With an optimally tuned hybrid (PBE-based), we obtain for HBTeO4 (P1) a tuned amount of Fock exchange in the short range of 28.6 % and a quadratic spread of the Wannier function used to tune the functional of 0.87 Å².
With HSE06, we obtain for rhombohedral GeSb2Te4 a calculated smallest direct gap of 0.59 eV.
Calculations on CuAl2-type AgIn2 with phonons alone in r²SCAN, at 300 K yield an electronic mean free path ℓ at T = 300 K calculated with r²SCAN of 7.8 nm.
Calculations on AsFe2KSe (Amm2) with r2SCAN yield an average electron effective mass of 1.36 m0.
With r2SCAN, we obtain for Be2P2Zr (P-3m1) an E_f of -0.7 eV atom⁻¹.
Calculations on PdS6Ta2 (C2/m) with r²SCAN+rVV10 yield a V/N of 20 Å³ per atom. Measurements on it find a volume of 19.25 Å³/atom (diffraction).
Calculations on alpha-B3BiO6 with r2SCAN yield an electronic contribution to the dielectric constant from r2SCAN of 3.31. When it is measured, the electronic permittivity is 3.3 (monoclinic, single crystal, along c, 300 K, polarized IR reflectivity).
With r²SCAN+rVV10, we obtain for HgP2Pd2S2 (P2_1/c) a lowest Γ-point optical vibrational wavenumber of 23 cm-1 and a wavenumber of the highest vibrational mode at the Brillouin zone center with TO–LO splitting of 479 cm-1.
With HSE06, we obtain for F6Li2PbSn (R3m) a calculated energy gap of 4.7 eV.
With PBEsol, we obtain for La5AcIn2 (P4/mmm) a net spin moment of 0.0 μ_B/atom.
Calculations on CrLiNi2O4 (P2/m) with r²SCAN+U (remark: or more) yield an electron effective mass in the heaviest direction of 50 m0.
Calculations on CaAlSi (P63/mmc) with r2SCAN yield a net spin moment of 0.0 μ_B/atom.
Calculations on PRhY (P6_3/mmc) with r2SCAN yield a V/N of 19 Å³ per atom.
With r2SCAN, we obtain for Fe4ScSi2 (Pnnm) (spin polarisation off) an E_f of -0.1 eV atom⁻¹.
With r²SCAN+rVV10, for the best-conducting or the mean polarisation, we obtain for HS2Y2 (P6_3/mmc) an energy of the first plasmon for the polarisation of highest conductivity or averaged over polarisations of 18.21 eV.
With HSE06, we obtain for brannerite-type CdO6V2 (C2/m) a calculated energy gap of 3.6 eV.